Simulation summary

Q: What does MACE-MPA-0 (machine-learned potential) give for AlB3P4 in P-43m (+3% uniaxial strain along [111])?
A: The ΔE vs. the undeformed cell is 6.670 meV per atom and the σ$_{uniaxial}$ (tensile > 0) is 5.290 GPa.

Task: estimate the PBE result for AuCu$_{5}$Sn$_{6}$ in C2/m (+1.5% isotropic strain within the (010) plane).
Answer: unit cell dimension a 12.85 Å, unit cell dimension b 4.148 Å, c-axis lattice parameter 9.173 Å, ρ$_{calc}$ 8.336 g/cm^3, nearest-neighbor distance averaged over all atoms 2.658 Å and shortest Cu nearest-neighbour distance 2.568 Å

Task: estimate the optB86b-vdW result for Ge$_{2}$Se$_{3}$Sn in P$\bar{3}$m1.
Answer: theoretical energy gap 0.00 eV

Task: estimate the PBE result for Se$_{2}$Te$_{2}$WZr in P3m1.
Answer: theoretical energy gap 0.00 eV

Task: estimate the rigid-ion Morse (force field) result for GeMg$_{2}$O$_{6}$Ti in R3 (remark: without LO-TO splitting).
Answer: highest optical phonon frequency at Γ 831 1/cm

Q: What does PBEsol give for palladium ditelluride in Pa$\bar{3}$ (pressure: 2 GPa) (remark: without LO-TO splitting)?
A: The highest optical phonon frequency at Γ is 180 1/cm.

Q: What does GFN1-xTB (tight binding) give for Al$_{6}$As$_{5}$Sb in Cm?
A: The lowest zone-centre optic mode frequency (negative when imaginary) is -34.83 1/cm.

Q: What does SevenNet-l3i5+D3(BJ) (machine-learned potential) give for ferroelectric LiNbO3 in R3c (started as Cc)?
A: The structural energy difference relative to the R$\bar{3}$ form is -26.97 meV per atom.

Task: estimate the MACE-MPA-0 (machine-learned potential) result for HfGeSi4N8 in I-4.
Answer: formation energy -0.88 eV atom⁻¹

When unstrained CsGeBr3 (R3m) is measured, a = 7.905, c = 9.976 Å (powder X-ray diffraction).
Task: estimate the PBE result for rhombohedral cesium germanium bromide (-2% isotropic strain within the (0001) plane) (remark: doubtful).
Answer: c-axis lattice parameter 10.67 Å and relative change in the (0001) interplanar spacing 2.671 %

Q: What does SevenNet-l3i5 (machine-learned potential) give for CNNbTi in R3m?
A: The volume per atom is 10.7 Å^3/atom.

Task: estimate the MACE-MPA-0 (machine-learned potential) result for tetragonal Ca2HfNbO6 in P4/mmm.
Answer: lowest zone-centre optic mode frequency (negative when imaginary) -155.4 1/cm

Q: What does MACE-MPA-0 (machine-learned potential) give for In$_{2}$N$_{3}$Y in P$\bar{3}$m1?
A: The formation energy is -0.39 eV atom⁻¹.

Q: What does RPBE give for InN$_{2}$Sc in Cm?
A: The formation energy is -0.83 eV atom⁻¹.

Task: estimate the LDA result for CGe$_{3}$Si$_{4}$ in P$\bar{4}$3m (-1.5% [111] uniaxial strain) (remark: doubtful: it includes the strain energy of another functional's geometry).
Answer: ΔE vs. the undeformed cell -3.596 meV per atom

Task: estimate the LDA result for O$_{8}$Si$_{3}$Sn in C2.
Answer: theoretical lowest direct bandgap 3.112 eV